Formula, Space group, Case, measured, Functional, Volume [Å³ per atom]
cubic MgLaGa4, F-43m, -, -, HSE, 20.9
LaZrCo2Si2, P-3m1, -, -, r²SCAN, 17.7
monoclinic Ta5Ru, C2/m, -, -, GGA-PBEsol, 16.8
monoclinic TaNbAsP, Cm, 1 + 1 superlattice, -, PET-MAD-S 1.6 (machine-learned potential), 16.7
CrB-type YGe, Cmcm, -, -, GGA-PBEsol, 22.0
orthorhombic VCrW6, Pmmn, 2 + 2 superlattice, -, r²SCAN, 15.1
Y2Ni2Cu2ZnCd, Pm, 1 + 1 superlattice, -, SevenNet-0 (machine-learned potential), 17.9
ZrPt, Cmcm, -, ZrPt (Pm-3m): volume = 18.13 Å³/atom (diffraction), GGA-PBEsol, 18.7
rhombohedral Ti3V3MoFe, R-3, 2 + 2 superlattice, -, r²SCAN, 14.3
CaMgCu2, P4/mmm, -, -, r²SCAN, 18.6
trigonal CoNiIr4Si4, P-3m1, 2 + 2 superlattice, -, GGA-PBEsol, 13.2
monoclinic InSeH, Pm, -, -, r2SCAN+D3(BJ), 24.5
tetragonal Cd2SiGeN4, I-4, 1 + 1 superlattice, -, PET-OMAD-S (machine-learned potential), 12.4
monoclinic HfTiO, P2/m, 1 + 1 superlattice, -, SevenNet-0 (machine-learned potential), 13.7
monoclinic Ga4Se3STe2, Cm, -, -, r²SCAN, 28.3
monoclinic IrPtSi2, P2_1/c, 2 + 2 superlattice, -, HSE, 14.5